## CCl2F2 (space group Fdd2), at 4 GPa
PBEsol+D3 results
electron effective mass m*: 2.46 mₑ

## GdSBr (space group P4/nmm)
LDA results
total magnetic moment per atom: 2.33 Bohr magnetons per atom

## elpasolite Cs2NaYBr6 (space group Fm-3m), -0.8% biaxial strain in the (001) plane
PBEsol results
remark: without LO-TO splitting
highest phonon wavenumber at q = 0 (without LO–TO splitting): 207 1/cm

## Li2HgSnS2Te2 (space group C2), +3.6% shear strain between [010] and [001]
PBEsol results
strain energy per atom: 2.041 meV/atom
shear stress σ_s: 0.675 GPa

## intermetallic Co2Ni2AgAl5 (space group P2/m), on the lattice of Co2Ni2CuAl5
PBEsol results
total magnetic moment per atom: 0.05 Bohr magnetons per atom

## cerium copper hafnium nitride (CeCuHf2N4) (space group Cmcm)
HISS results
calculated band gap: 0.00 eV

## intermetallic TaCoPtAl (space group F-43m)
BLYP results
volume: 15.4 Å3/atom

## ordered Ti0.5Zr0.5Se1.75Te0.25 (space group Pm)
vdW-DF2 results
remark: doubtful: it includes the strain energy of another functional's geometry
formation enthalpy: -1.12 eV/atom

## Ca2CoI6 (space group P-31m), at 1 GPa
PBEsol+DMFT results
maximum PM-phase persistent d-shell moment: 2.972 Bohr magnetons
largest unscreened (instantaneous) d-shell local moment: 2.979 Bohr magnetons

## rhenium tungsten zirconium sulfide (ReWZr2S8) (space group P3m1)
MS2 results
density of electronic states g(E) within roughly 0.4 eV on either side of the Fermi level: 0.356 states/eV per atom

## Ga2AlP2As (space group Pmm2)
PET-MAD-S 1.6 (machine-learned potential) results
volume: 21.2 Å3/atom

## manganese actinium oxide (MnAc2O4) (space group I4/mmm)
r²SCAN results
density of electronic states g(E) within roughly 0.2 eV on either side of the Fermi level: 0.095 states/eV per atom
spin polarisation in the vicinity of the Fermi level: 26.91 %
maximum atom-resolved spin moment: 4.298 Bohr magnetons

## iron germanide (Fe5Ge2) (space group Ibam), +1% biaxial strain in the (001) plane
r²SCAN results
remark: doubtful: it relaxed to a cell whose proportions differ from the given one's by over 8%
calculated band gap: 0.00 eV

## Cs2AuBi (space group Cmcm), -1.5% biaxial strain in the (001) plane
DD-RSH-CAM results
calculated lowest direct band-gap energy E_dir: 1.421 eV

## intermetallic ScMo2AlIn3 (space group Fmm2)
r²SCAN results
volume: 19.1 Å3/atom

## YPt2Sn (space group P63/mmc)
AM05 results
density of electronic states g(E) within roughly 0.2 eV on either side of the Fermi level: 0.445 states/eV per atom

## h-ditungsten trinitride, at 4.5 GPa
vdW-DF3-opt1 results
calculated band gap: 0.00 eV

## AsGa3N4 (space group Pmm2), on the lattice of InGa3N4
LAK results
remark: doubtful: so small a gap may close between the k-points
calculated band gap: 0.08 eV

## Sb2STe2 (space group P2/m), +2% uniaxial strain along [010], other dimensions held
r²SCAN+D3(BJ) results
median optical transition energy: 1.856 eV
strain energy per atom: 2.886 meV/atom
uniaxial normal stress (compression negative): 1.540 GPa

## Mg3PbZn2S6 (space group P1), on the lattice of Mg3HgZn2S6
evGW@r²SCAN results
calculated lowest direct band-gap energy E_dir: 3.602 eV

## C13H12N2O2 (space group P-1), +1.6% biaxial strain in the (001) plane
r²SCAN+D4 results
volume: 9.5 Å3/atom
measured: unstrained C13H12N2O2 (P-1): volume = 10.06 Å³/atom (298 K, diffraction)

## Fe2PtAlC (space group P4/mmm)
r²SCAN results
density of electronic states g(E) within roughly 0.2 eV on either side of the Fermi level: 0.512 states/eV per atom
spin polarisation in the vicinity of the Fermi level: -29.41 %
maximum atom-resolved spin moment: 2.314 Bohr magnetons

## intermetallic Cr2MoAu12 (space group I4/m)
PET-OMat-S (machine-learned potential) results
volume: 17.3 Å3/atom

## Hf2ZrSiO8 (space group Pm)
PBEsol results
D_calc: 4.536 g cm⁻³
avg. NN distance r_NN: 1.859 Å
a: 6.193 Å
lattice parameter b: 3.887 Å
unit cell dimension c: 9.190 Å
conventional unit-cell parameter β: 90.15 degrees

## C9H3BCl4F2N2 (space group P-1)
r²SCAN+D4 results
volume: 13.7 Å3/atom
measured: volume = 13.74 Å³/atom (90 K, diffraction)

## intermetallic TiNb3Co7Cu (space group R3m), -4.5% uniaxial strain along [11-20]
PBEsol results
density of electronic states g(E) within roughly 0.4 eV on either side of the Fermi level: 1.428 states/eV per atom
strain energy per atom: 28.85 meV/atom
uniaxial normal stress (compression negative): -16.56 GPa

## intermetallic ThPb (space group I41/amd)
PBEsol results
volume: 29.4 Å3/atom
measured: volume = 29.15 Å³/atom (diffraction)

## PtS2O8 (space group C2/m)
r²SCAN+rVV10 results
a: 9.575 Å
lattice parameter b: 6.494 Å
unit cell dimension c: 4.553 Å
D_calc: 4.629 g cm⁻³
avg. NN distance r_NN: 1.525 Å
conventional unit-cell parameter β: 101.1 degrees

## HP3-silicon disulfide, at 6 GPa
rSCAN results
electron effective mass m*: 0.40 mₑ

## intermetallic ZnSnBi2 (space group Fm-3m)
MACE-MPA-0 (machine-learned potential) results
frequency of the lowest Γ-point optical mode (negative values denote imaginary frequencies): 52.08 1/cm

## magnesium vanadium oxide (MgVO3) (space group Cmcm), -1% biaxial strain in the (010) plane
LDA+U results
total magnetic moment per atom: 0.20 Bohr magnetons per atom

## Y6As2P3Te (space group C2/m)
PBEsol results
remark: without LO-TO splitting
highest phonon wavenumber at q = 0 (without LO–TO splitting): 310 1/cm